First-principles data

revPBE gives tetragonal Nd₁₀OSe₁₄ [No. 142] an energy of formation of -1.92 eV/atom.
PBE0 gives orthorhombic Ba₄B₁₁O₂₀F [No. 36] an energy of formation of -2.82 eV/atom.
revPBE+D3 gives cristobalite-type BPO4 [I-4] an energy of formation of -2.18 eV/atom.
PET-MAD (a learned potential that was trained on r²SCAN), at its own relaxed structure and not DFT's gives cubic sodium chlorate (NaClO₃) [No. 198] an energy of formation of -0.74 eV/atom. Measurements on it find a formation enthalpy of -365.8 kJ/mol, or -0.7582 eV/atom (298.15 K, National Bureau of Standards evaluation of thermochemical measurements).